We ran DFT-LDA on a two-dimensional crystal of Ge2SSe [#11] (thickness of 4 layers) and found that its calculated direct band gap is 1.081 eV. Experiment gives bulk Ge2SSe (alloy, Pnma) a smallest direct gap of 1.38 eV (polarised absorption and photoreflectance).
We ran DFT-LDA on SnPtS2Se2 [#10] and found that its calculated direct band gap is 0.995 eV.
We ran DFT (PBE) on a slab model of the (0001) surface of SiO2 (silica) (thickness t ≈ 7 Å) and found that its calculated direct band gap is 3.708 eV.
When a (010) slab of BiSeI (bismuth selenoiodide) [#62] (4.2 Å thick) is calculated with hybrid DFT (HSE06), the calculated direct band gap is 2.813 eV. When BiSeI (Pnma) is measured, the smallest direct gap is 1.39 eV (film, room-temperature photoluminescence peak).
We ran DFT (r2SCAN) on anatase hafnium oxide (001) (13.2 Å thick) and found that its calculated direct band gap is 4.130 eV. Experimentally, bulk HfO2 (phase not stated) has a smallest direct gap of 5.9 eV.
When the (10-10) surface of wurtzite MgO [P63mc] (5.7 Å film) is calculated with DFT (PBE), the calculated direct band gap is 3.033 eV. In the lab, bulk MgO (rocksalt, Fm-3m) shows a band gap of 7.77 eV (300 K).
When RbKBrI [#123] is calculated with DFT (PBEsol), the calculated direct band gap is 3.856 eV.
When the (10-10) surface of wurtzite AlN [P63mc] (13.5 Å film) is calculated with SCAN, the calculated direct band gap is 3.263 eV. Experimentally, bulk AlN (2H, P63mc) has a band gap of 6.2 eV (300 K).
When SnGeO4 [#31] is calculated with DFT (PBEsol), the calculated direct band gap is 0.973 eV.
When marcasite iron ditelluride is calculated with RPBE (remark: doubtful: the gap is so narrow that the bands may be crossed or inverted), the calculated direct band gap is 0.624 eV.
We ran HSEsol on a sheet of 2H-SnS2 [P-3m1] (4 layers) and found that its calculated direct band gap is 2.464 eV. As measured, bulk SnS2 (CdI2 type, P-3m1) has a smallest direct gap of 2.88 eV (single crystal, forbidden direct transitions, optical absorption).
We ran HSE06@PBE on HfZrS4 [P21/m] and found that its calculated direct band gap is 1.822 eV.
When LiBiI4 [Imma] is calculated with hybrid DFT (HSE06), the calculated direct band gap is 2.517 eV.
We ran rev-vdW-DF2 on a two-dimensional crystal of orthorhombic germanium monosulfide (1-layer) and found that its calculated direct band gap is 1.620 eV. Experiment gives bulk GeS (Pnma) a smallest direct gap of 1.7 eV (single crystal, 20 K, photoreflectance).
When KNaTe (001) [#62] (14.1 Å thick) is calculated with HSE06@PBE, the calculated direct band gap is 2.494 eV.
We ran HSEsol on LiNbO3 (lithium niobate) [#15] and found that its calculated direct band gap is 5.194 eV. Experimentally, LiNbO3 (R3c) has a smallest direct gap of 4.0 eV (single crystal, 298 K, direct transition).